## In2GaAlP4 in I-42m
PBEsol results
theoretical minimum direct energy gap: 1.322 eV

## GaLiTe2 in R-3m, rhombohedral
HSE06 results
ΔHf: -0.52 eV per atom

## Al5Ni4Ru in P4/mmm, tetragonal
WC results
theoretical VBM–CBM gap: 0.00 eV

## ordered Sn0.5Ge0.5Se2 in C2/m, monoclinic, +1.5% biaxial strain in the (100) plane, other dimensions held
BEEF-vdW results
theoretical VBM–CBM gap: 0.21 eV

## TaHfC2 in Pmmn, orthorhombic
r2SCAN+SOC results
D(E) averaged from about 0.2 eV below to about 0.2 eV above EF: 0.253 states/eV per atom

## InHgPSe in R3m, rhombohedral
LDA results
atomic volume: 26.1 A^3/atom

## Rh6W2MoMg3 in Cmmm, orthorhombic
r2SCAN results
average bond length from Mo to its 12 closest atoms: 2.736 Å

## ordered W1.5Mo0.5Ru in Cmmm, orthorhombic, on the lattice of Nb3MoRu2
optB88-vdW results
D(E) averaged from about 0.2 eV below to about 0.2 eV above EF: 0.978 states/eV per atom

## HfNi3 in Pm-3m
PET-OMat-S (machine-learned potential) results
lowest q = 0 optical phonon frequency ν_opt (minus sign if imaginary): 144.6 cm⁻¹

## Al4BAs3Bi2 in R3m
r2SCAN results
D_calc: 5.143 g cm⁻³
average nearest-neighbor distance: 2.434 Å
cell length a: 4.095 Å
unit cell dimension c: 50.78 Å
average of the 4 shortest interatomic distances from the Bi site: 2.661 Å

## zinc blende CdS in F-43m, cubic
HSE06 results
theoretical VBM–CBM gap: 2.13 eV
measured: band gap 2.42 eV (sphalerite, 298 K)

## Cs2MoOCl5 in I4mm
PBEsol results
total magnetic moment per atom: 0.11 μ_B/atom

## KAsS2 in P-3m1, trigonal
BEEF-vdW results
elastic stiffness coefficient c13: 22.80 GPa
elastic stiffness coefficient c33: 87.04 GPa
elastic stiffness coefficient c44: 24.90 GPa
Poisson's ratio νH in the Hill approximation: 0.242
polycrystalline longitudinal sound velocity: 5.072 km s⁻¹
transverse sound velocity vt of the polycrystalline aggregate: 2.961 km s⁻¹

## OsSe2 in Pa-3, cubic
mBEEF results
remark: doubtful: it includes the strain energy of another functional's geometry
ΔHf: -0.06 eV per atom
measured: formation enthalpy -136 kJ/mol (powder, 298 K, torsion effusion decomposition pressures)

## ZnNiVTi3 in Imm2, orthorhombic
PBEsol results
D(E) averaged from about 0.4 eV below to about 0.4 eV above EF: 0.998 states/eV per atom
arithmetic mean of the Voigt and Reuss shear moduli: 48.38 GPa
Young's modulus E in the Hill approximation: 130.8 GPa
ω_max(Γ) of the simulation cell: 310.1 cm⁻¹
Poisson's ratio νH in the Hill approximation: 0.352
polycrystalline longitudinal sound velocity: 5.870 km s⁻¹

## Zr2YB6 in P6/mmm, hexagonal
HSE06 results
D(E) averaged from about 0.2 eV below to about 0.2 eV above EF: 0.145 states/eV per atom

## beta-Be3N2, +2.4% biaxial strain in the (0001) plane
LDA results
lowest q = 0 optical phonon frequency ν_opt (minus sign if imaginary): 174.3 cm⁻¹

## Ca4AlGa3O10 in Fmm2
HSE06 results
ΔHf: -2.61 eV per atom

## LiSbS2 in Pnma, orthorhombic
r2SCAN+D3(BJ) results
atomic volume: 21.7 A^3/atom

## CoIrYSi2 in I-4m2, tetragonal, on the lattice of CaIrCoSi2
optPBE-vdW results
D(E) averaged from about 0.2 eV below to about 0.2 eV above EF: 0.470 states/eV per atom

## MoGe2C3 in P3m1, trigonal
PET-OMat-S (machine-learned potential) results
lowest q = 0 optical phonon frequency ν_opt (minus sign if imaginary): 98.59 cm⁻¹

## ZrTeHBr in R3m, rhombohedral
RPA@r2SCAN results
ΔHf: -1.12 eV per atom

## ordered ZnSn0.25Ge0.75N2 in P1, triclinic
PET-MAD-S 1.6 (machine-learned potential) results
transverse sound velocity vt of the polycrystalline aggregate: 3.860 km s⁻¹
elastic-constant Debye temperature TD: 560.7 K

## AgSbSe in Pmn21, orthorhombic
r2SCAN-L results
remark: doubtful: it includes the strain energy of another functional's geometry
ΔHf: -0.05 eV per atom

## Al7P2Sb5 in R3m, on the lattice of Ga7P2Sb5
LDA results
theoretical minimum direct energy gap: 0.265 eV

## SnBaN2 in P4/nmm, tetragonal, on the lattice of BaTiN2
SevenNet-0 (machine-learned potential) results
lowest q = 0 optical phonon frequency ν_opt (minus sign if imaginary): 74.06 cm⁻¹

## InGa3P4 in P3m1
r2SCAN results
remark: doubtful
static dielectric constant ε0: 11.5

## antiperovskite La3AlN in Pm-3m
r2SCAN results
ΔHf: -0.89 eV per atom

## Mg2CdC3N6 in C2/m
PBEsol results
direction-averaged optical dielectric constant: 3.825
direction-averaged n(0): 1.956

## HgAg2GeSe2Te2 in Fmm2, orthorhombic
r2SCAN+D3(BJ)-ATM results
theoretical VBM–CBM gap: 0.00 eV

## MgAg5 in R32, rhombohedral
r2SCAN+D3(BJ) results
ΔHf: -0.08 eV per atom

## SbTeSe in P-1, triclinic
PET-OMAD-S+D3(BJ) (machine-learned potential) results
remark: doubtful
atomic volume: 26.4 A^3/atom